DFT results

crystal & symmetry & system & functional & remark & result & observed \\
\hline
L12 CrPt₃ & Pm-3m, no. 221 & (001) in-plane biaxial strain of -1.5% & HSE06 hybrid DFT & - & volume per atom 14.7 Å³/atom & unstrained CrPt3 (Pm-3m): volume = 14.52 Å³/atom (diffraction) \\
Pd₃Si & C2/m, no. 12 & - & DFT (PBEsol) & - & average DOS within approximately ±0.4 eV of the Fermi level 0.279 states/eV per atom; Voigt–Reuss–Hill shear modulus 58.62 GPa; Young's modulus E in the Hill approximation 159.1 GPa; maximum zone-centre vibrational frequency of the computational cell 363.4 cm⁻¹; Poisson's ratio νH in the Hill approximation 0.357; polycrystalline longitudinal elastic wave velocity vl 5.066 km s⁻¹ & - \\
AlCdCuTe₃ & Cm, no. 8 & - & r2SCAN meta-GGA & - & volume per atom 29.8 Å³/atom & - \\
CaMg5Se6 & C2/m & +1% biaxial strain in the (100) plane & DFT (PBEsol) & - & frequency of the lowest Γ-point optical mode (negative values denote imaginary frequencies) 88.93 cm⁻¹; average electronic part of the relative permittivity 6.606; mean long-wavelength refractive index 2.570 & - \\
C₂La & I4/mmm, no. 139 & lattice parameters set to EuC₂ values & HSE06 hybrid DFT & - & average DOS within approximately ±0.2 eV of the Fermi level 0.296 states/eV per atom; Fermi velocity averaged over the Fermi surface 8.523 10⁵ m/s & - \\
In5GaP5As & P3m1 & -2% biaxial strain in the (11-20) plane & DFT (PBEsol) & - & frequency of the lowest Γ-point optical mode (negative values denote imaginary frequencies) 30.45 cm⁻¹ & - \\
AuHfPtZn & F-43m, no. 216 & - & WC & - & average DOS within approximately ±0.2 eV of the Fermi level 0.478 states/eV per atom; Fermi velocity averaged over the Fermi surface 6.942 10⁵ m/s & - \\
Lu₂N₂O₃Sc₂ & Cm, no. 8 & - & r2SCAN+D3(BJ)-ATM & doubtful: it includes the strain energy of another functional's geometry & ΔH_mix relative to Lu₄N₂O₃ (C2/m) and Sc₄N₂O₃ (C2/m) 13.58 meV/atom & - \\
AlCuPt₂ & Fm-3m, no. 225 & - & PET-OMAD-S (machine-learned potential) & - & E − E(P4/mmm) 42.07 meV/atom & - \\
La2NiZn & Amm2 & at 1.5 GPa & PET-OMat-S (machine-learned potential) & without LO-TO splitting & ω_max(Γ) 175 cm⁻¹ & - \\
Cl₂Sn & C2/m, no. 12 & (100) biaxial strain, ε∥ = +2.4%, ε⊥ = 0 & r2SCAN+rVV10 & without LO-TO splitting & ω_max(Γ) 242 cm⁻¹ & - \\
BiCl₆Ga & P312, no. 149 & - & mTASK & - & electron effective mass m* 1.95 m0 & - \\
Al₂B₃Ga₂Sb₇ & I-4m2, no. 119 & - & DFT (PBEsol) & - & frequency of the lowest Γ-point optical mode (negative values denote imaginary frequencies) 37.43 cm⁻¹; directionally averaged lattice thermal conductivity κL at room temperature 21.59 W/m-K; 300 K lattice thermal conductivity (LTC) transverse to the c axis 26.40 W/m-K; direction-averaged lattice contribution to the thermal conductivity at room temperature with every element isotopically pure 22.41 W/m-K & - \\
S₂Si & P4₂/nmc, no. 137 & - & rev-vdW-DF2 & - & computed Eg 1.54 eV & - \\
B₄HfV & Pmmm, no. 47 & (1+1) SL & DFT-LDA & - & volume per atom 8.6 Å³/atom & - \\
zinc-blende CdS & F-43m, no. 216 & - & r2SCAN meta-GGA & - & cell parameter a 5.878 Å; theoretical density 4.725 g cm⁻³; avg. NN distance rNN 2.545 Å; min. Cd–1NN distance 2.545 Å; maximum distance from Cd to its first-shell neighbors 2.545 Å & a = 5.833 Å (zincblende), density = 4.82 g/cm³ (cubic) \\